DFT results

GGA-PBEsol run on GaAl2As2Sb(11-20) surface (#156), thickness t = 4.1 Å finished: specific surface energy = 0.54 J/m^2
GGA-PBEsol run on β-Sn3N4 (P63/m) finished: Debye temperature from elastic constants = 298.7 K
GGA-PBE run on MoSSe, Ta substituting for Mo in a sheet, 1 in 12 (remark: doubtful) finished: EA = 5.22 eV
DFT-LDA run on MgSiO3(100) surface (#12), thickness t = 18.5 Å (remark: doubtful: it includes the strain energy of another functional's geometry) finished: specific surface energy = 0.49 J/m^2
vdW-DF-cx run on hcp Ni(10-10) surface, thickness t = 8.5 Å finished: vacuum work function = 4.83 eV; vs observed: Ni (Fm-3m): work function = 5 eV (approximate value, photoelectric)
HSE06@PBE run on CdBrI (#156), two-dimensional crystal, 1 monolayer finished: calculated bandgap = 3.45 eV
GGA-PBE run on HfZrC2 (R-3m), (10-10) surface, 3.8 Å film finished: EA = 3.13 eV
PET-OMat-S (machine-learned potential) run on Zr6P2O (#12), neutral phosphorus monovacancy, relative to the pure elements, supercell of 27 atoms finished: ΔEf = 4.25 eV
GGA-PBE run on Cs2SnI6 double perovskite(111) surface, thickness t = 20.9 Å finished: ionization potential = 5.70 eV; vs observed: Cs2SnI6 (Fm-3m): ionisation energy = 5.94 eV (powder, 300 K, UPS)
GGA-PBE run on Pt(111) surface, thickness t = 6.9 Å finished: average distance from each atom to its closest neighbor = 2.805 Å, z_max − z_min of the slab's atomic positions = 4.618 Å, minimum nearest-neighbour distance = 2.805 Å
r²SCAN run on Heusler TiRu2Al, gallium dopant on an aluminum site, 1/8 substitution finished: substitutional energy = 0.59 eV
DFT-LDA run on MoReS2Se2 (Cm), sheet, 1 layer finished: electronic DOS in a window of about ±0.2 eV centered on the Fermi energy = 0.466 states/eV per atom
WC run on C40 TaSi2 finished: electronic DOS in a window of about ±0.4 eV centered on the Fermi energy = 0.300 states/eV per atom
RPBE run on AgAl3, (11-20)-oriented slab, about 10 Å thick, with mercury in place of the outermost silver finished: vacuum work function = 3.80 eV
WC run on TiMo (Cmmm), (010) surface, 11.6 Å film (remark: doubtful: it includes the strain energy of another functional's geometry) finished: specific surface energy = 2.38 J/m^2
optB88-vdW run on 2H-SnS2 (P-3m1), sheet, 1 layer finished: ionization potential = 7.01 eV; vs observed: SnS2 (P-3m1): ionisation energy = 6.44 eV (single crystal, 300 K, slight surface contamination, possible band bending, XPS)
r²SCAN run on Hf2ZrSe3Te3 (#156), tin dopant on a hafnium site (site 2 of 2), 1/8 substitution (remark: doubtful: it includes the strain energy of another functional's geometry) finished: substitutional energy = 3.14 eV
PBE+D3(BJ) run on Nb2Mo2SSe7 (#156) finished: a-axis lattice constant = 3.335 Å, c = 25.08 Å
PW91 run on PtSi, (100)-oriented slab, about 11 Å thick, with germanium in place of the outermost silicon finished: electronic DOS in a window of about ±0.2 eV centered on the Fermi energy = 0.316 states/eV per atom
PET-OMat-S (machine-learned potential) run on Pd4Te3S5 (#146) (remark: doubtful: the cell and its end members may not have kept one structure) finished: alloy formation enthalpy from the Pa-3 parent compounds PdTe2 and PdS2 = 69.36 meV per atom
SevenNet-0 (machine-learned potential) run on Ce2BiO2 (I4/mmm), (101) surface, 7.6 Å film finished: specific surface energy = 0.78 J/m^2
HSEsol run on SrI2 (#62) finished: calculated max. energy gap near EF = 4.645 eV, calculated gap between the highest occupied and lowest unoccupied levels = 4.645 eV
GGA-PBEsol run on Mo2PAs3 (#8) finished: electronic DOS in a window of about ±0.4 eV centered on the Fermi energy = 0.344 states/eV per atom
RPBE run on C54 TiSi2 (Fddd), (100) surface, 8.4 Å film finished: calculated bandgap = 0.00 eV; vs observed: bulk TiSi2 (Fddd): band gap = 0 eV (a metal, no gap)